Computed values

1. WHfTiS$_{6}$ (P312): OFR2 (remark: doubtful) volume 19.2 Å^3/atom
2. SbTeBr (P3m1): SCAN+rVV10 volume 33.0 Å^3/atom
3. delta-Al$_{3}$Ni$_{2}$: MACE-MPA-0 (machine-learned potential) volume 13.9 Å^3/atom
4. PbTe (P63/mmc): HSE06 volume 35.1 Å^3/atom; vs measured: PbTe (Fm-3m): volume = 33.36 Å³/atom (120 K, diffraction)
5. W$_{2}$Sn$_{2}$Te$_{5}$S$_{3}$ (P1): rVV10 volume 27.9 Å^3/atom
6. rutile WO2 (P42/mnm): PBEsol volume 11.0 Å^3/atom; vs measured: WO2 (P21/c): volume = 11.09 Å³/atom (diffraction)
7. HfZr$_{2}$Ag (P4/mmm): r²SCAN volume 21.4 Å^3/atom
8. TiMo$_{3}$Ge$_{8}$ (Pm): PET-OMAD-S (machine-learned potential) volume 15.6 Å^3/atom
9. Rb$_{4}$Cd$_{2}$PbSn (Amm2): r²SCAN volume 42.2 Å^3/atom
10. URh2Ge2 (uranium rhodium germanide) (P4/nmm): CHGNet 0.3.0 (machine-learned potential) (remark: not the ground state) volume 17.8 Å^3/atom
11. Mg$_{4}$Cd$_{4}$S$_{4}$TeSe$_{3}$ (I4/mmm): PET-MAD-S 1.6 (machine-learned potential) volume 21.3 Å^3/atom
12. Ti$_{2}$Ag$_{3}$AuGa$_{2}$ (P4mm): PBEsol volume 16.4 Å^3/atom
13. Sc$_{4}$PdNi$_{3}$ (R$\bar{3}$m): PET-OMat-S (machine-learned potential) volume 16.5 Å^3/atom
14. ordered Mg$_{0.5}$Cd$_{0.5}$O (Pmmn): r²SCAN volume 11.3 Å^3/atom
15. SbAsSe$_{4}$ (Cm): rev-vdW-DF2 volume 26.0 Å^3/atom
16. Sc$_{8}$AlInBi$_{2}$N$_{4}$ (Imm2): PBEsol volume 16.8 Å^3/atom